Computed values

## KRbNaBiF6 (space group F-43m, No. 216), in the KRbNaInF6 lattice
N12-SX results
theoretical smallest valence-to-conduction band gap at the same k-point: 6.692 eV

## SrCa4CdSe6 (space group C2/m), -3.6% biaxial strain in the (010) plane
HSE results
theoretical smallest valence-to-conduction band gap at the same k-point: 2.919 eV

## SnWMoS6 (space group Cm, No. 8), +1% axial strain in the [010] direction
LDA results
theoretical smallest valence-to-conduction band gap at the same k-point: 0.497 eV

## NaBaSF (space group P4/nmm)
RS-DDH results
theoretical smallest valence-to-conduction band gap at the same k-point: 5.343 eV

## GaGeO3 (space group P-31m, No. 162), -1.2% axial strain in the [11-20] direction
GGA-PBEsol results
theoretical smallest valence-to-conduction band gap at the same k-point: 2.432 eV

## Sr2AsCl (space group R-3m)
HSE results
theoretical smallest valence-to-conduction band gap at the same k-point: 2.065 eV

## Sc2CuAgSn2S6 (space group Cm, No. 8), +2% axial strain in the [100] direction
CAM-B3LYP results
theoretical smallest valence-to-conduction band gap at the same k-point: 4.831 eV

## cesium hexafluorobromate(V) (space group R-3m, No. 166), +2.25% (11-20) biaxial strain
LDA results
theoretical smallest valence-to-conduction band gap at the same k-point: 3.592 eV

## CaHgSe2 (space group R-3m, No. 166)
HSE results
theoretical smallest valence-to-conduction band gap at the same k-point: 1.670 eV

## KCuSe (space group Cmcm)
HSE12s results
theoretical smallest valence-to-conduction band gap at the same k-point: 3.187 eV

## 2H-carborundum (space group P63mc, No. 186), +1.5% [1-100]/[11-20] shear strain
TM results
theoretical smallest valence-to-conduction band gap at the same k-point: 3.905 eV
measured: unstrained SiC (cubic, F-43m): smallest direct gap = 6.0 eV (300 K)

## Ga2AlN3 (space group P-3m1, No. 164)
WC results
theoretical smallest valence-to-conduction band gap at the same k-point: 2.551 eV
measured: Ga2AlN3 (alloy, P63mc): band gap = 4.09 eV (film, photoluminescence peak)

## Rb2BaThSe4 (space group P2/m)
DD-PBE0 results
theoretical smallest valence-to-conduction band gap at the same k-point: 3.295 eV

## MgCN2 (space group Pnma), at 1.5 GPa
revTPSS results
theoretical smallest valence-to-conduction band gap at the same k-point: 4.553 eV

## TiSiC2 (space group R3m, No. 160), at 12 GPa
HSEsol results
theoretical smallest valence-to-conduction band gap at the same k-point: 2.224 eV

## HfP2O6F2 (space group P-3m1)
RS-DDH results
theoretical smallest valence-to-conduction band gap at the same k-point: 8.946 eV